Compound, Space group, Case, Method, Result, experiment
NaCl-type InP, -, -, DFT (r2SCAN), calculated VBM–CBM gap 0.00 eV, InP (phase not stated): band gap = 1.35 eV (p-type layer)
F5O2Ti3, Immm, "u: 5.6, double counting: fixed, kelvin: 600", PBEsol+DMFT at 600 K with U = 5.6 eV and a fixed double counting, "proportion of states on the magnetic ions at the poorer edge of the DMFT band gap, defined as 0 if the gap is absent or set by a broad band 0.0 %", -
Bi2PbS4, Pnma, -, r²SCAN+rVV10, average volume per atom 25.0 Å^3/atom, volume = 24.86 Å³/atom (diffraction)
Ca2CeO5Y, Cmcm, -, r²SCAN+U, ΔEf -3.58 eV per atom, -
Ta5WTe4, C2/m, no spin, r²SCAN+rVV10, average volume per atom 22.3 Å^3/atom, -
BiSbS3, Pnma, -, hybrid DFT (HSE06), calculated VBM–CBM gap 1.71 eV, -
Bi3Yb4, I-43d, spin-paired calculation, r²SCAN+rVV10, density 10.46 g/cm3; cohesive energy Ec 3.43 eV per atom; Fermi-level density of states 1.877 per eV per atom, -
FePt5P, P4/mmm, -, DFT (r2SCAN), average volume per atom 14.9 Å^3/atom, -